DFT results

When the (11-22) surface of Hf3Nb2Si3 in P63/mcm is calculated with r²SCAN, the work function is 3.9 eV. When Fe5Ir4Al in Cmmm is calculated with r²SCAN, the net moment is 1.9 μB per atom. We ran HSE on Mg3In2Cl8 in R-3m and found that its theoretical least direct gap is 4.23 eV. We ran r²SCAN on CaZn2N2 in P-3m1 and found that its density is 5.39 g/cm³, its energy above competing phases is -95 meV/atom and its cohesive energy is 3.47 eV/atom. We ran r²SCAN on perovskite KUO3 and found that its bulk modulus is 145 GPa. We ran r²SCAN on Ba2PdGaO2 in P4/nmm and found that its volume is 20 Å³ per atom. When KSr15MgAl7Nb8O48 in R3m is calculated with r²SCAN, the shear modulus is 107 GPa and the Young's modulus is 268 GPa. When BeAu2O4 in P4/nmm is calculated with r2SCAN+rVV10, the energy of formation is -1.0 eV per atom. When Ba5W4O15 in P63/mmc is calculated with r²SCAN, the density is 8.15 g/cm³, the energy above competing phases is 75 meV/atom, the cohesive energy is 6.29 eV/atom and the states at Fermi level is 0.19 per eV per atom. We ran r2SCAN+rVV10 on the (211) surface of TlInCl2 in Amm2 and found that its surface energy is 0.3 J/m². When Hf15AsO32 in P1 is calculated with r²SCAN, the density is 9.77 g/cm³, the energy above competing phases is 26 meV/atom and the cohesive energy is 7.56 eV/atom. When Si substituting for Al (Si(Al)) in CdInAlGeP4 in Pc is calculated with derived from HSE06, and from the study of a defect (r2SCAN, against HSE06's band edges), the formation energy of the ionised donor at the conduction-band bottom is 1.36 eV. We ran HSE on Cs2Pb2O3 in I41/a and found that its net moment is 0.0 μB per atom. We ran r2SCAN+D4 on 1T'-TaTe2 in C2/m and found that its volume is 27 Å³ per atom. Measurements on it find a volume of 26.32 Å³/atom (diffraction). When GdHf6TaO16 in P1 is calculated with r²SCAN (remark: the magnetic order is undecided), the net moment is 0.3 μB per atom. When BaBi2Ru8O24 in R-3 is calculated with r2SCAN+rVV10, the density is 6.30 g/cm³, the energy above competing phases is 33 meV/atom and the cohesive energy is 4.96 eV/atom. We ran r²SCAN on MnFe2Sn3 in Cmmm and found that its bulk modulus is 67 GPa. We ran r²SCAN on the (211) surface of TbScFe2Si4 in P21/m (no spin) and found that its work function is 4.3 eV. When CaGd3N4 in Pm-3m is calculated with r²SCAN, the shear modulus is 89 GPa and the Young's modulus is 221 GPa. When Cs2GeSb2 in Ibam is calculated with r2SCAN+rVV10, the energy of formation is -0.5 eV per atom. When Pd6In2B in P63mc is calculated with GGA-PBEsol, the bulk modulus is 172 GPa. We ran r²SCAN on Tl2TiO5 in Pnma (gap: HSE06, wavelength: 589, thickness: 500) and found that its theoretical Kane energy of the transition across the least direct gap is 0.00 eV. When InAl2P3 in Cmc21 is calculated with r²SCAN, the energy of formation is -0.6 eV per atom. When Sc2Al2Si11C11O6 in P3m1 is calculated with r2SCAN+rVV10, the net moment is 0.0 μB per atom.